Calculated properties

WMoTe4 (P-6m2) by optB88-vdW (remark: without LO-TO splitting) -> highest zone-center phonon 272 cm-1
TiW2NbO8 (Pmmm), +2% uniaxial strain along [010] by MACE-MPA-0 (machine-learned potential) (remark: doubtful: it relaxed to a cell whose proportions differ from the given one's by over 8%) -> volume 12.2 Å³/atom
SnPtS2Se2 (Pm), -1.2% uniaxial strain along [010] by PBE+D3(BJ) -> volume 21.4 Å³/atom
rock-salt lithium chloride (Fm-3m), +4.5% biaxial strain in the (110) plane, other dimensions held by r2SCAN meta-GGA (remark: without LO-TO splitting) -> highest zone-center phonon 151 cm-1 [measured: LiCl (Fm-3m): highest zone-centre phonon 201 cm⁻¹ (film, far-infrared transmission)]
Sn2CSiO8 (Cmmm) by DFT (PBE) (remark: doubtful: the gap is so narrow that the bands may be inverted) -> hole mass (harmonic mean over directions) 1.627 m_e
Ga2PAs (R3m), on the lattice of In2PAs by DFT (PBEsol) -> mean distance to the nearest neighbour 2.562 Å, mean distance from the Ga site to its 4 nearest neighbours 2.592 Å
SbFeSe3 (R3), -0.8% uniaxial strain along [11-20] by DFT (PBEsol) -> lattice constant a 6.741 Å, lattice constant c 16.91 Å, density 6.247 g/cm³, mean distance to the nearest neighbour 2.479 Å, shortest distance from Se to its first shell of neighbours 2.405 Å, longest distance from Se to its first shell of neighbours 2.856 Å
Sc2InGaO6 (R3) by DFT (PBEsol) (remark: without LO-TO splitting) -> highest zone-center phonon 633 cm-1
Ba2TiPbO6 (Fm-3m) by DFT (PBEsol) -> shear modulus (Hill average) 86.37 GPa, Young's modulus (Hill average) 216.7 GPa, elastic constant C11 265.6 GPa, elastic constant C12 87.56 GPa, elastic constant C44 84.64 GPa
CoAg (P-6m2), -1% uniaxial strain along [11-20] by EAM (force field) -> volume 14.2 Å³/atom
ScTlMo2O8 (P-3m1), -2.4% uniaxial strain along [0001] by DFT-LDA -> hole mass (harmonic mean over directions) 1.157 m_e
Na2SrCdSb2 (Pmc2_1) by DFT (PBEsol) -> formation energy -0.62 eV/atom